Computed values

compound & symmetry & theory & compression modulus [GPa] & expt. \\
\hline
HgPtCl$_{6}$ & #148 & r2SCAN+rVV10 & 40 & - \\
RbAuSe & Cmcm & r2SCAN+rVV10 & 19 & - \\
SnSb2Te4 & R-3m & r2SCAN+rVV10 & 33 & bulk modulus 31.6 GPa (300 K, high-pressure powder XRD) \\
HgB2O4 & P21/c & r2SCAN+rVV10 & 35 & - \\